{"formula": "cubic perovskite SrNbO₃", "case": "under uniaxial strain of +2.4% in the [111] direction", "xc": "DFT-PBE", "remark": "doubtful", "density of electronic states g(E) within roughly 0.2 eV on either side of the Fermi level [states/eV per atom]": 0.241}
{"formula": "hexagonal PbC", "sg": "P6₃/mmc", "xc": "DFT-r2SCAN", "density of electronic states g(E) within roughly 0.2 eV on either side of the Fermi level [states/eV per atom]": 0.427, "mean magnitude of the group velocity on the Fermi surface [10⁵ m/s]": 7.464}
{"formula": "trigonal In₂AlNAs₂", "sg": "P3m1", "xc": "WC", "density of electronic states g(E) within roughly 0.2 eV on either side of the Fermi level [states/eV per atom]": 0.120}
{"formula": "Ni", "sg": "Fm-3m", "xc": "DFT-PBEsol", "density of electronic states g(E) within roughly 0.2 eV on either side of the Fermi level [states/eV per atom]": 1.648, "mean magnitude of the group velocity on the Fermi surface [10⁵ m/s]": 2.845, "spin polarization ratio near the Fermi energy [%]": -79.27, "modulus of rigidity (Hill average) [GPa]": 105.9, "Hill-averaged Young's modulus [GPa]": 275.1, "C11 [GPa]": 313.4, "expt.": "shear modulus = 73 GPa (approximate, sample dependent), Young's modulus = 200 GPa (fcc), C11 = 247 GPa (fcc)"}
{"formula": "TaMo3C4", "sg": "Pm-3m", "xc": "DFT (LDA)", "remark": "doubtful", "density of electronic states g(E) within roughly 0.2 eV on either side of the Fermi level [states/eV per atom]": 0.559}
{"formula": "TiReS2Se2", "case": "sheet", "xc": "rSCAN", "density of electronic states g(E) within roughly 0.2 eV on either side of the Fermi level [states/eV per atom]": 0.283}
{"formula": "orthorhombic WRuIrCo", "sg": "Pmmm", "case": "under uniaxial strain of +0.75% in the [100] direction", "xc": "DFT-PBE", "density of electronic states g(E) within roughly 0.2 eV on either side of the Fermi level [states/eV per atom]": 0.520, "mean magnitude of the group velocity on the Fermi surface [10⁵ m/s]": 4.739}
{"formula": "Zn2SSe", "sg": "R-3m", "xc": "DFT-PBE", "density of electronic states g(E) within roughly 0.2 eV on either side of the Fermi level [states/eV per atom]": 0.221, "mean magnitude of the group velocity on the Fermi surface [10⁵ m/s]": 3.793}
{"formula": "hexagonal cobalt(II) selenide (CoSe)", "sg": "P6₃/mmc", "case": "under uniaxial strain of -3.6% in the [0001] direction", "xc": "DFT (LDA)", "density of electronic states g(E) within roughly 0.2 eV on either side of the Fermi level [states/eV per atom]": 0.904, "energy relative to the unstrained structure [meV per atom]": 12.21, "longitudinal stress in uniaxial tension (+) or compression (−) [GPa]": -8.063}
{"formula": "tetragonal ScHfCu₂", "sg": "P4/mmm", "xc": "DFT-r2SCAN", "density of electronic states g(E) within roughly 0.2 eV on either side of the Fermi level [states/eV per atom]": 0.948}
{"formula": "tetragonal SnGe₃", "sg": "P-4m2", "xc": "DFT-PBEsol", "density of electronic states g(E) within roughly 0.2 eV on either side of the Fermi level [states/eV per atom]": 0.056, "modulus of rigidity (Hill average) [GPa]": 36.00, "Hill-averaged Young's modulus [GPa]": 89.59, "C11 [GPa]": 109.5, "C12 [GPa]": 24.40, "C13 [GPa]": 40.91}
{"formula": "VNiSi", "sg": "F-43m", "xc": "DFT-r2SCAN", "density of electronic states g(E) within roughly 0.2 eV on either side of the Fermi level [states/eV per atom]": 1.097, "mean magnitude of the group velocity on the Fermi surface [10⁵ m/s]": 1.551, "spin polarization ratio near the Fermi energy [%]": 95.02, "largest local magnetic moment (spin contribution) [μ_B]": 0.943}
{"formula": "B2 IrAl", "sg": "Pm-3m", "case": "at 4 GPa", "xc": "revTPSS", "remark": "doubtful", "density of electronic states g(E) within roughly 0.2 eV on either side of the Fermi level [states/eV per atom]": 0.212}
{"formula": "cubic YSn₃", "sg": "Fm-3m", "case": "at 1 GPa", "xc": "r²SCAN+D3(BJ)+SOC", "density of electronic states g(E) within roughly 0.2 eV on either side of the Fermi level [states/eV per atom]": 0.661, "mean magnitude of the group velocity on the Fermi surface [10⁵ m/s]": 6.212}
{"formula": "orthorhombic Ti₄VCN₄", "sg": "Immm", "xc": "LAK", "density of electronic states g(E) within roughly 0.2 eV on either side of the Fermi level [states/eV per atom]": 0.456}
{"formula": "trigonal Ir₂Pd₂GeSi", "sg": "P3m1", "case": "+1% isotropic strain within the (10-10) plane", "xc": "DFT-PBE", "density of electronic states g(E) within roughly 0.2 eV on either side of the Fermi level [states/eV per atom]": 0.549, "energy relative to the unstrained structure [meV per atom]": 1.333, "average in-plane normal stress (+ tensile, − compressive) [GPa]": 1.459}
{"formula": "orthorhombic HfTaTiN₃", "sg": "Imm2", "xc": "DFT-PBE", "density of electronic states g(E) within roughly 0.2 eV on either side of the Fermi level [states/eV per atom]": 0.372}
{"formula": "Pd2Si", "sg": "P63/mmc", "xc": "rev-vdW-DF2", "density of electronic states g(E) within roughly 0.2 eV on either side of the Fermi level [states/eV per atom]": 0.475}
{"formula": "monoclinic Co₃Al₄", "sg": "C2/m", "xc": "DFT-PBEsol", "density of electronic states g(E) within roughly 0.2 eV on either side of the Fermi level [states/eV per atom]": 0.889}
{"formula": "rhombohedral TaZr₃N₄", "sg": "R-3m", "xc": "WC", "density of electronic states g(E) within roughly 0.2 eV on either side of the Fermi level [states/eV per atom]": 0.354}
{"formula": "trigonal CrNbS₂Se₂", "sg": "P3m1", "xc": "optB88-vdW", "density of electronic states g(E) within roughly 0.2 eV on either side of the Fermi level [states/eV per atom]": 0.599}
{"formula": "La2WS6", "sg": "R-3", "case": "at 1.5 GPa", "xc": "DFT-PBE", "remark": "doubtful", "density of electronic states g(E) within roughly 0.2 eV on either side of the Fermi level [states/eV per atom]": 0.160}
{"formula": "FeB", "sg": "Pnma", "case": "-4.5% uniaxial strain along [100], other dimensions held", "xc": "DFT-PBE", "density of electronic states g(E) within roughly 0.2 eV on either side of the Fermi level [states/eV per atom]": 0.781, "spin polarization ratio near the Fermi energy [%]": -80.88, "largest local magnetic moment (spin contribution) [μ_B]": 1.103, "expt.": "unstrained FeB (Pnma): ordered moment = 1.1 μB (for Fe, 4 K, magnetisation)"}
{"formula": "rhombohedral AuAg₂CuIn", "sg": "R3m", "case": "at 2 GPa", "xc": "DFT (LDA)", "remark": "doubtful", "density of electronic states g(E) within roughly 0.2 eV on either side of the Fermi level [states/eV per atom]": 0.262}